- BaSb2 in #11: PBE+D3 (remark: doubtful) N(E) within ~0.2 eV of EF 0.125 states/eV per atom
- 4H-zinc sulfide: Stillinger-Weber (force field) volume 20 Å³ per atom [expt.: volume = 19.81 Å³/atom (4-layer polytype, diffraction)]
- YCI, isolated sheet, biaxially strained in plane by +1.2%: DFT (PBE) N(E) within ~0.2 eV of EF 0.303 states/eV per atom, strain energy per atom 1.777 meV per atom, mean in-plane stress (σxx + σyy)/2 (negative in compression) 1.064 N/m
- W4Se7Te in #6, under biaxial strain of +1.6% in the (001) plane: PBE+D3(BJ) volume 21 Å³ per atom
- SrTaNO2 in #40: DFT (PBEsol) E − E(C2/m) -20.18 meV per atom
- Cr6AlSi in #200: DFT (r2SCAN) (remark: doubtful: it includes the strain energy of another functional's geometry) formation enthalpy 0.0 eV atom⁻¹
- Zn4SSe2Te in Pmm2: DFT (PBEsol) (remark: without LO-TO splitting) highest-frequency Γ mode without LO–TO splitting 288 1/cm
- Ni3Ag3Sn2 in Pmm2, +0.5% biaxial strain in the (010) plane: DFT (PBEsol) N(E) within ~0.2 eV of EF 0.608 states/eV per atom, strain energy per atom 0.373 meV per atom, avg. in-plane stress (+ = tension) 0.796 GPa
- tetragonal CrB in I41/amd, -0.5% uniaxial strain along [100]: rev-vdW-DF2 N(E) within ~0.2 eV of EF 0.519 states/eV per atom
- fluorite-type tin dioxide in #225: DFT (r2SCAN) (remark: doubtful) volume 11 Å³ per atom [expt.: SnO2 (P42/mnm): volume = 11.92 Å³/atom (diffraction)]
- Nb2GaC MAX phase in P63/mmc: DFT (LDA) calculated band gap Eg 0.0 eV
- AgZn3 in #187, (0001) in-plane biaxial strain of +3.6%, no out-of-plane cell relaxation: DFT (PBE) (remark: doubtful) N(E) within ~0.2 eV of EF 0.247 states/eV per atom, average electron speed at the Fermi level 11.19 10⁵ m/s, strain energy per atom 16.49 meV per atom, avg. in-plane stress (+ = tension) 5.314 GPa
- Pd8In3Bi in P-6m2: DFT (PBEsol) N(E) within ~0.4 eV of EF 0.454 states/eV per atom
- AsSbSeTe2, sheet, on the lattice of ScSbSeTe2: DFT (PBE) (remark: doubtful) electron affinity 5.0 eV
- KLaO2 in #166, (10-10) in-plane biaxial strain of +3.6%, no out-of-plane cell relaxation: DFT (LDA) (remark: without LO-TO splitting) highest-frequency Γ mode without LO–TO splitting 400 1/cm
- Rb4GaVF12 in P-3m1, -3% uniaxial strain along [0001]: hybrid DFT (HSE06) calculated band gap Eg 2.7 eV
- TiSiC2 in R3m: BLYP calculated band gap Eg 1.3 eV
- SiGe in #186, under biaxial strain of -1.5% in the (0001) plane: Tersoff (force field) strain energy per atom 6.275 meV per atom, avg. in-plane stress (+ = tension) -3.174 GPa
- GaAl2BAs4 in #8, uniaxial [100] strain of +2.4%: DFT (r2SCAN) cell length a 14.64 Å, unit-cell edge length b 3.827 Å, cell length c 6.717 Å, calculated density 4.347 g/cm³, mean nearest-neighbour distance 2.293 Å, min. As–1NN distance 2.172 Å
- B1 lithium bromide, under 0.5 GPa pressure: SevenNet-0 (machine-learned potential) volume 21 Å³ per atom [expt.: LiBr (Fm-3m) at ambient pressure: volume = 20.81 Å³/atom (diffraction)]
- antiperovskite Fe3GaN, ferromagnetic configuration: DFT (PBE) cell length a 3.796 Å, calculated density 7.626 g/cm³, mean nearest-neighbour distance 2.055 Å [expt.: Fe3GaN (Pm-3m): a = 3.797 Å (powder, X-ray diffraction)]
- wurtzite ZnO in P63mc: PET-MAD-S 1.6 (machine-learned potential) volume 12 Å³ per atom [expt.: volume = 11.80 Å³/atom (diffraction)]
- Pt3Fe in Cmmm, +4.5% biaxial strain in the (001) plane, other dimensions held: DFT (PBEsol) net spin moment 1.0 μB/atom [expt.: unstrained Pt3Fe (disordered fcc, Fm-3m): saturation moment per atom = 1 μB (disordered by cold working, low temperature)]
- MnCuZnAl in #99, applied [100]–[001] shear of +2.25%: DFT (PBE) N(E) within ~0.4 eV of EF 0.455 states/eV per atom, spin polarization near EF -20.77 %, max. atomic spin moment ms 2.817 μ_B, strain energy per atom 2.019 meV per atom, shear stress component 2.153 GPa
- Al2PAs in #160, (0001) in-plane biaxial strain of +2.4%, no out-of-plane cell relaxation: DFT (PBE) lowest optical-branch frequency at the BZ center (negative for an imaginary mode) 95.92 1/cm
- rutile (titanium dioxide), under biaxial strain of -2.4% in the (100) plane: DFT (PBE) strain energy per atom 11.71 meV per atom, avg. in-plane stress (+ = tension) -7.286 GPa
- lithium sulfide in #136: rev-vdW-DF2 volume 18 Å³ per atom [expt.: Li2S (Fm-3m): volume = 15.62 Å³/atom (diffraction)]
- cinnabar-type HgSe in P3121, +3% biaxial strain in the (10-10) plane: DFT (PBEsol) (remark: without LO-TO splitting) highest-frequency Γ mode without LO–TO splitting 212 1/cm [expt.: unstrained HgSe (F-43m): highest zone-centre phonon = 133 cm⁻¹ (90 K, Raman scattering)]
- MgZn2O3 in #8, ordered, space group Cm, 50% unlike pairs: DFT (PBEsol) volume 12 Å³ per atom
- X1-LSO: DFT (PBE) min. Si–1NN distance 1.629 Å, maximum first-shell bond length around silicon 1.679 Å
- half-Heusler MnPtSn in F-43m, at 6 GPa: DFT (PBEsol) net spin moment 1.1 μB/atom [expt.: MnPtSn (C1b, F-43m) at ambient pressure: saturation moment per atom = 1.17 μB]
- NbMo3S8 in #44: r²SCAN+rVV10 (remark: doubtful) N(E) within ~0.4 eV of EF 0.226 states/eV per atom